Task: estimate the HSE12 result for the (10-10) surface of ScZr8 (P6/mmm) (22.3 Å film).
Answer: computed band gap 0.00 eV

Task: estimate the DFT-PBEsol result for La incorporated on the Y sublattice (LaY) in YZnNiGe₂ (I-4m2) (1-in-5 replacement).
Answer: density of states within about 0.4 eV of the Fermi level 0.262 states/eV per atom

Q: What does PET-OMat-S (machine-learned potential) give for Mg₃ZrPt₂ (Pmc2₁)?
A: The shear modulus (Hill average) is 20.92 GPa, the Young's modulus (Hill average) is 58.24 GPa, the Poisson's ratio (Hill average) is 0.392, the longitudinal speed of sound in a polycrystal is 3.816 km/s, the transverse speed of sound in a polycrystal is 1.609 km/s and the elastic Debye temperature is 203.1 K.

Experimentally, bulk MgGeO3 (Pbca) has an optical gap of 5.68 eV (polycrystal, 295 K, diffuse reflectance).
Task: estimate the hybrid DFT (HSE06) result for the (10-11) surface of ilmenite-type MgGeO3 (R-3) (4.1 Å film).
Answer: computed band gap 4.45 eV

Q: What does DFT (r2SCAN) give for YTaN₂ (P6₃/mmc)?
A: The volume is 12.1 Å³ per atom.

Task: estimate the DFT-PBEsol result for the (001) surface plane of neptunium arsenide (Fm-3m) (film 11.4 angstroms in thickness).
Answer: mean distance to the nearest neighbour 2.823 Å, distance between the film's outermost nuclei 8.859 Å and shortest distance between two atoms 2.786 Å

Q: What does hybrid DFT (HSE06) give for the (110) surface of HfAuAg (P4/mmm) (7.5 Å film) (remark: doubtful: it includes the strain energy of another functional's geometry)?
A: The surface energy is 1.32 J/m².

Task: estimate the DFT (r2SCAN) result for Al incorporated on the Si sublattice (AlSi) (site 4 of 4) in TiSi₄C₅ (Cm) (1-in-12 replacement).
Answer: lattice constant a 10.44 Å, lattice constant b 3.107 Å, lattice constant c 7.755 Å, mean distance from the doped site to its 4 nearest neighbours 2.007 Å and change in volume per atom 1.107 %

Q: What does hybrid DFT (HSE06) give for the neutral W vacancy (VW) (next to 4 Se and 2 Te) in Ta₂W₂Se₇Te (Pm) (24-atom cell, chemical potentials of the pure elements) (remark: doubtful: it includes the strain energy of another functional's geometry)?
A: The formation energy is 2.69 eV.

Q: What does r2SCAN+D3(BJ)-ATM give for CdBiSb (P1)?
A: The density of states within about 0.4 eV of the Fermi level is 0.371 states/eV per atom.

Task: estimate the DFT (LDA) result for Cs substituting for Ba in BaMgLa2O5 (Immm) (1 in 5).
Answer: computed widest gap near the Fermi level 2.828 eV and computed gap between filled and empty levels 0.000 eV

Q: What does SOGGA give for SrMg₂Ti₂O₇ (Imm2)?
A: The computed widest gap near the Fermi level is 2.165 eV and the computed gap between filled and empty levels is 2.165 eV.

Experimentally, La2O3 (C-form, Ia-3) has an optical gap of 5.6 eV (film, onset of strong absorption, UV absorption edge).
Task: estimate the hybrid DFT (HSE06) result for hexagonal La2O3 (P-3m1).
Answer: computed smallest direct gap 5.404 eV

Task: estimate the DFT (LDA) result for InAl₃As₂P₂ (Pmm2).
Answer: volume 22.2 Å³ per atom

Task: estimate the hybrid DFT (HSE06) result for Sc7Ga5Ge6O30 (P1) (remark: doubtful: it includes the strain energy of another functional's geometry).
Answer: energy of mixing from Sc2GeO5 and Ga2GeO5 in the C2/c structure 24.08 meV/atom

Task: estimate the DFT (r2SCAN) result for the (100) surface plane of V₃W₃Mo (P-1) (film 9.2 angstroms in thickness).
Answer: mean distance to the nearest neighbour 2.510 Å, distance between the film's outermost nuclei 7.977 Å and shortest distance between two atoms 2.361 Å